compound	space group	case	observed	functional	remark	result
silicon dioxide (SiO2)	P1	-	SiO2 (phase not stated): band gap = 9.0 eV (300 K)	vdW-DF-C09	-	theoretical largest spacing between adjacent energy levels near the Fermi level 6.285 eV; theoretical gap between the highest occupied and lowest unoccupied levels 6.285 eV
lanthanum yttrium oxide (LaYO3)	P2_1/m	(010)-oriented surface, 7.5 Å thick film	-	r2SCAN	-	theoretical band-gap energy 3.41 eV
FeZr2HfSc3Te2	Pm	-	-	r2SCAN	doubtful: it includes the strain energy of another functional's geometry	E_mix (ref. Sc3Zr3FeTe2 and Sc3Hf3FeTe2, both Amm2) -13.34 meV/atom
GaB3P4	P-43m	-	-	PET-MAD-S 1.6 (machine-learned potential)	-	bulk modulus B 141 GPa
WSeTe	R3m	ultrathin sheet, 1 monolayer	-	PBE+D3(BJ)	doubtful	ionisation energy 4.55 eV
InPd2Lu2	P4/mbm	(100)-oriented surface, 3.8 Å thick film	-	optB86b-vdW	-	workfunction 3.46 eV
SnSe2O6	P2_1/c	-	-	SevenNet-0 (machine-learned potential)	-	formation energy per atom -1.09 eV per atom
HfS2	-	neutral S vacancy in a sheet, 36-atom cell, Hf-rich	-	SevenNet-0 (machine-learned potential)	-	energy of formation -0.21 eV
LaCo2Ge2	I4/mmm	(101) surface, 3.8 Å film	-	PBE	-	surface energy γ 1.34 J/m²
ordered Ga0.8Al0.2As	R3m	-	Ga0.8Al0.2As (alloy, F-43m): band gap = 1.76 eV (film, low temperature, -400 mV bias, photocurrent onset)	PBE0@PBE	-	theoretical largest spacing between adjacent energy levels near the Fermi level 1.706 eV; theoretical gap between the highest occupied and lowest unoccupied levels 1.706 eV
Li4PH	I4_1/a	(001)-oriented surface, 12.1 Å thick film	-	r2SCAN	doubtful	smallest interatomic separation 1.806 angstrom
ZnBe3S2Te2	R3m	(11-20)-oriented surface, 7.7 Å thick film	-	r2SCAN	-	conduction band minimum below the vacuum level 3.17 eV
ordered Sn0.625Ge0.375	P-43m	phosphorus substitutional on germanium, substituted fraction x = 1/12	-	PBE	-	DOS within ~0.4 eV of EF 0.132 states/eV per atom
rutile GeO2	P42/mnm	(100) surface, 8.9 Å film	-	HSE06@PBE	-	conduction band minimum below the vacuum level 5.88 eV
Ge2SSe	P21/m	sheet, 2 layers	Ge2SSe (alloy, Pnma): ionisation energy = 5.6 eV (XPS)	LDA	-	ionisation energy 4.94 eV
zinc-blende gallium(III) nitride	F-43m	tin substitutional on gallium, substituted fraction x = 1/16	-	optB88-vdW	doubtful: it includes the strain energy of another functional's geometry	substitution energy E_sub 3.01 eV